Computed values

Formula	Space group	Functional	Bulk modulus B0 [GPa]	experiment
NiSeO4	Cmcm, no. 63	r2SCAN+rVV10	91	-
MoWO6	R3, no. 146	r2SCAN+U	39	-
Sn3Ru2La3	C2/m, no. 12	DFT-r2SCAN	69	-
Hf5Ca12GeO24	P-1, no. 2	DFT-r2SCAN	137	-
KNiVO4	R-3	r2SCAN+U	66	-
Cu4O4N	P-1, no. 2	r2SCAN+U+rVV10	58	-
Bi7Y8CaTe24	R3m, no. 160	DFT-r2SCAN	18	-
MoN	P6_3/mmc, no. 194	DFT-r2SCAN	372	MoN (δ, hexagonal): bulk modulus 345 GPa
full-Heusler FeCo2Si	-	DFT-r2SCAN	227	-
Co2P2O7	P2_1/c, no. 14	r2SCAN+U	120	-
Cd6SnSe4S4	P-42m	r2SCAN+rVV10	46	-
AlTi3N2	P63/mmc	DFT-r2SCAN	194	-
delafossite AlCuO2	R-3m, no. 166	DFT-PBEsol	182	bulk modulus 200 GPa (high-pressure X-ray diffraction)
WO3	P1	DFT-r2SCAN	39	WO3 (P21/c): bulk modulus 27 GPa
TiHfCa2O6	R3, no. 146	r2SCAN+U	146	-
Ga2BeSiN4	I-4, no. 82	DFT-PBEsol	208	-
WCuAgS4	I222, no. 23	DFT-r2SCAN	20	-
VSn3	P42/mnm	DFT-PBEsol	84	-
IrLaSrH6Te	P2/m, no. 10	DFT-r2SCAN	54	-
GeV2O7	Pa-3, no. 205	r2SCAN+U	61	-
WC	Pm-3m	DFT-r2SCAN	309	WC (P-6m2): bulk modulus 383 GPa (ceramic, hot-pressed, 2.8 wt% W2C, about 1% porosity)
Cu2AgSbTe4	I-42m, no. 121	r2SCAN+rVV10	53	-
RhSbS	P2_13, no. 198	r2SCAN+rVV10	137	-
Ti2C	R-3m, no. 166	DFT-r2SCAN	143	-
BaK2O2	P-3m1, no. 164	DFT (LDA)	47	-
ThTe2	P-3m1, no. 164	r2SCAN+U+rVV10	22	-
Zr5Pb2B8	P-6m2	DFT-r2SCAN	116	-
Al7Cd3B12	P-6m2, no. 187	DFT-r2SCAN	109	-
SnAl4O8	C2/m, no. 12	DFT-r2SCAN	166	-
Sc2WAl3	P4332	DFT-r2SCAN	101	-
H3OHgF3	R3c, no. 161	r2SCAN+rVV10	58	-
In4HfCs4SiP8	I222, no. 23	r2SCAN+rVV10	31	-